{"compound": "GdAg18Rh5F36", "space_group": "P-1", "method": "HSE06", "computed electronic band gap [eV]": 2.79}
{"compound": "BaPbAl4O8", "space_group": "Pmn21", "method": "G0W0 with spin-orbit coupling", "computed electronic band gap [eV]": 6.28}
{"compound": "Na2Li2Sr2CaSi2N6", "space_group": "P1", "method": "r²SCAN", "computed electronic band gap [eV]": 2.39}
{"compound": "CsTlBr4", "space_group": "P21/c", "method": "DD-RSH-CAM with spin-orbit coupling", "computed electronic band gap [eV]": 4.07}
{"compound": "SrSi4O9", "space_group": "Ama2", "method": "HSE06", "computed electronic band gap [eV]": 6.46}
{"compound": "NaMg15Hf15VB64", "space_group": "P6/mmm", "method": "r²SCAN", "computed electronic band gap [eV]": 0.00}
{"compound": "YAl2BO6", "space_group": "P21/c", "method": "HSE06", "computed electronic band gap [eV]": 7.18}
{"compound": "MgCdSi2P4", "space_group": "I-4", "method": "r²SCANh", "computed electronic band gap [eV]": 2.19}
{"compound": "LiBC", "space_group": "P63/mmc", "method": "GW (G0W0@r²SCAN)", "computed electronic band gap [eV]": 1.71}
{"compound": "Sc2SiO5", "space_group": "P-1", "method": "HSE06", "computed electronic band gap [eV]": 5.92}
{"compound": "TeS", "space_group": "P3221", "method": "HSE06", "computed electronic band gap [eV]": 1.21}
{"compound": "barium sulfide (BaS)", "space_group": "Pm-3m", "experiment": "BaS (Fm-3m): optical gap = 3.88 eV (at an unstated temperature)", "method": "r²SCAN", "computed electronic band gap [eV]": 1.93}